Simulation summary

In experiments on CdS (P63mc), the C33 is 94.4 GPa (greenockite, single crystal, 298 K), the C44 is 15 GPa (greenockite, 298 K), the Poisson's ratio is 0.364 (isotropic average of measured elastic constants), the longitudinal speed of sound is 4.24 km/s (wurtzite), the transverse speed of sound is 1.79 km/s and the Debye temperature is 219 K (wurtzite, 0 K). With GGA-PBE, we obtain for wurtzite CdS [P63mc] an elastic constant C33 of 86.72 GPa, an elastic constant C44 of 14.87 GPa, a Poisson's ratio (Hill average) of 0.356, a longitudinal speed of sound in a polycrystal of 4.090 km/s, a transverse speed of sound in a polycrystal of 1.935 km/s and an elastic Debye temperature of 218.5 K.
In the lab, GaN (P63mc) shows a C33 of 379 GPa (wurtzite), a C44 of 105 GPa (wurtzite), a Poisson's ratio of 0.255 (isotropic average of measured elastic constants), a microindentation hardness of 12 GPa (300 K), a longitudinal speed of sound of 7.799 km/s (single crystal, average of measured single-crystal elastic constants) and a transverse speed of sound of 4.44 km/s (from the single-crystal elastic constants). Calculations on GaN with DFT-LDA yield an elastic constant C33 of 403.3 GPa, an elastic constant C44 of 90.61 GPa, a Poisson's ratio (Hill average) of 0.288, a Vickers hardness (empirical estimate) of 16.00 GPa, a longitudinal speed of sound in a polycrystal of 7.678 km/s and a transverse speed of sound in a polycrystal of 4.186 km/s.
With GGA-PBE, we obtain for TiSiC2 [P63mc] an elastic constant C33 of 258.1 GPa and an elastic constant C44 of 53.34 GPa.
Experimentally, SiO2 (P42/mnm) has a C33 of 776 GPa (stishovite (rutile structure), 298 K), a C44 of 258 GPa (single crystal, Brillouin scattering), a Poisson's ratio of 0.217 (single crystal, Hill average of measured single-crystal constants), a longitudinal speed of sound of 11.7 km/s (stishovite, 298 K, isotropic average from elastic moduli), a transverse speed of sound of 6.898 km/s (stishovite, 298 K, ultrasonic pulse) and a Debye temperature of 1217 K (stishovite, from elastic constants, from room-temperature mean sound velocity). Calculations on stishovite (SiO2) with r2SCAN+D3(BJ)-ATM yield an elastic constant C33 of 772.9 GPa, an elastic constant C44 of 260.4 GPa, a Poisson's ratio (Hill average) of 0.208, a longitudinal speed of sound in a polycrystal of 12.03 km/s, a transverse speed of sound in a polycrystal of 7.307 km/s and an elastic Debye temperature of 1214 K.